DFT results

Q: What does HSE06 give for cesium tetrachlorogallate (CsGaCl4) [I41/a]?
A: The calculated least direct gap is 6.05 eV.

Q: What does r²SCANh give for SrCdAsH [R-3m]?
A: The calculated least direct gap is 1.95 eV and the density is 5.04 g/cm³.

As measured, NaCN (cubic, Fm-3m) has a density of 1.6 g/cm³.
Task: estimate the HSE06 result for sodium cyanide (NaCN) [Imm2].
Answer: calculated least direct gap 7.09 eV, density 1.66 g/cm³ and energy above competing phases 191 meV/atom

Task: estimate the r2SCAN result for sodium orthoantimonate (Na3SbO4) [P2/c].
Answer: calculated least direct gap 3.07 eV

Q: What does HSE06 give for KYBe4N4 [I4/mcm]?
A: The calculated least direct gap is 3.30 eV.

Task: estimate the HSEsol result for Ca2PdN2 [Cmc21].
Answer: calculated least direct gap 2.51 eV, density 5.17 g/cm³ and energy above competing phases 95 meV/atom

Task: estimate the HSE06 result for KMgAs [P4/nmm].
Answer: calculated least direct gap 1.96 eV, density 2.85 g/cm³ and energy above competing phases -120 meV/atom

Q: What does r2SCAN give for CoGaCrO4 [Imma]?
A: The calculated least direct gap is 1.71 eV.

In the lab, PbTe0.5Se0.5 (alloy, Fm-3m) shows a band gap of 0.3 eV (300 K, optical gap).
Q: What does HSE06 give for ordered PbTe0.5Se0.5 [R-3m]?
A: The calculated least direct gap is 0.95 eV.

Task: estimate the r²SCAN+rVV10 result for K2MnCr2Te5 [P3m1].
Answer: calculated least direct gap 0.72 eV

Task: estimate the HSE06 result for lithium hydroxide chloride (Li2(OH)Cl) [Cmcm].
Answer: calculated least direct gap 7.08 eV

Task: estimate the HSE06 result for KHg4F5 [I4/mmm].
Answer: calculated least direct gap 2.79 eV

Q: What does HSE06 give for tetragonal niobium oxyphosphate?
A: The calculated least direct gap is 5.20 eV.

Task: estimate the HSE06 result for YWO4Br [C2/m].
Answer: calculated least direct gap 3.72 eV

Task: estimate the r²SCAN+D4 result for PCl6 [I4/m].
Answer: calculated least direct gap 1.71 eV

Task: estimate the HSE06 result for SbAs2S3I3 [P21].
Answer: calculated least direct gap 2.51 eV

Task: estimate the r2SCAN result for disilicon dinitride oxide (Si2ON2) [I4/m].
Answer: calculated least direct gap 5.52 eV

Q: What does HSE06 give for CsTlCl3 [Fm-3m]?
A: The calculated least direct gap is 2.31 eV.

Task: estimate the HSE06 result for KTlBr2 [R-3m].
Answer: calculated least direct gap 4.11 eV

Task: estimate the r²SCAN+rVV10 result for RaBaTiTcO6 [Cm].
Answer: calculated least direct gap 1.48 eV

Task: estimate the HSE06 result for ScHf2TiN5 [Cm].
Answer: calculated least direct gap 3.17 eV

Q: What does r²SCANh give for BaAc2SeF6 [P-3m1]?
A: The calculated least direct gap is 4.63 eV, the density is 6.94 g/cm³ and the energy above competing phases is 20 meV/atom.

Task: estimate the HSE06 result for LaHTe [P-6m2].
Answer: calculated least direct gap 2.89 eV

Task: estimate the HSE06 result for LiTlHgTe2 [I-4m2].
Answer: calculated least direct gap 1.65 eV

Q: What does HSE06 give for CsTlSn2Te6 [P1]?
A: The calculated least direct gap is 1.13 eV.

Task: estimate the HSE06 result for KFeTe2 [I-4m2].
Answer: calculated least direct gap 1.06 eV

Q: What does HSE06 give for zinc bromide (ZnBr2) [R-3m]?
A: The calculated least direct gap is 4.62 eV.

Task: estimate the HSE06 result for ordered Cs0.5Rb1.5O [R-3m].
Answer: calculated least direct gap 1.97 eV, density 3.69 g/cm³ and energy above competing phases 12 meV/atom

Task: estimate the HSE06 result for LiSmS2 [R-3m] (remark: 4f levels left out).
Answer: calculated least direct gap 3.54 eV

Q: What does HSE06 give for HfTaTeI7 [P-1]?
A: The calculated least direct gap is 0.82 eV.

Q: What does HSE06 give for CsTlBaCl4 [I4/mmm]?
A: The calculated least direct gap is 4.58 eV.

Q: What does HSE06 give for TlCoMn3O8 [R-3m]?
A: The calculated least direct gap is 2.97 eV.